K₄H₂ClBr (space group P2/m), at a pressure of 4 GPa / PBEsol / volume 23.0 Å³ per atom
Au₄SrSb (space group F4̄3m) / optB88-vdW / energy of formation -0.42 eV per atom
HgGaS2 (space group I4/mcm) / PBEsol / elastic constant C33 100.3 GPa / elastic constant C44 11.96 GPa / Poisson's ratio (Hill average) 0.323 / longitudinal speed of sound in a polycrystal 3.190 km/s / transverse speed of sound in a polycrystal 1.630 km/s / elastic Debye temperature 195.0 K
MoSi2-type PdZr₂ (space group I4/mmm), [110], [001] shear strain component = +4.5% / PBEsol / lowest optical phonon at the zone centre (negative if imaginary) 108.7 cm⁻¹
RuTe₂ (space group Pa3̄), at a pressure of 3 GPa / r2SCAN / volume 21.7 Å³ per atom [measured: RuTe2 (Pa-3) at ambient pressure: volume 21.75 Å³/atom (diffraction)]
NbTe₂Br₂ (space group P1̄) / rVV10 / mean electron mass 0.67 electron masses
InCu₂BTe₂Se₂ (space group P1) / PET-OMAD-S (machine-learned potential) / volume 22.6 Å³ per atom
Fe₃Ti₂P₂ (space group R3m) / TASK (remark: doubtful) / mean electron mass 2.77 electron masses
Heusler InAu₂Y (space group Fm3̄m) / HSE06 / theoretical band gap 0.00 eV
Al₂In₂AsBi₃ (space group Pmm2) / PBEsol / transverse speed of sound in a polycrystal 1.779 km/s / elastic Debye temperature 186.0 K
Cd₄PbTe₄Se (space group Imm2) / LDA / volume 34.3 Å³ per atom
K2TiRuC6 (space group Fm-3m) / HSE06 / energy of formation 1.77 eV per atom
ordered Sr₀.₅Ca₀.₅Br (space group R3̄m), [11̄00] axis strained uniaxially by +1.5% / HSE06 / density of states within about 0.2 eV of the Fermi level 0.305 states/eV per atom / mean Fermi velocity 4.666 10⁵ m/s / energy relative to the unstrained cell 0.515 meV/atom / uniaxial stress, positive in tension 0.269 GPa
NiPdZrSi₂ (space group I4̄m2) / HISS / elastic constant C33 306.6 GPa / elastic constant C44 93.03 GPa / Poisson's ratio (Hill average) 0.314 / longitudinal speed of sound in a polycrystal 6.388 km/s / transverse speed of sound in a polycrystal 3.326 km/s / elastic Debye temperature 454.5 K
K4PdPtS4 (space group Cm) / r2SCAN (remark: doubtful) / mean electron mass 0.96 electron masses
Tl₂SbBi (space group I4̄2d) / PBEsol (remark: without LO-TO splitting) / top optical phonon 140 cm⁻¹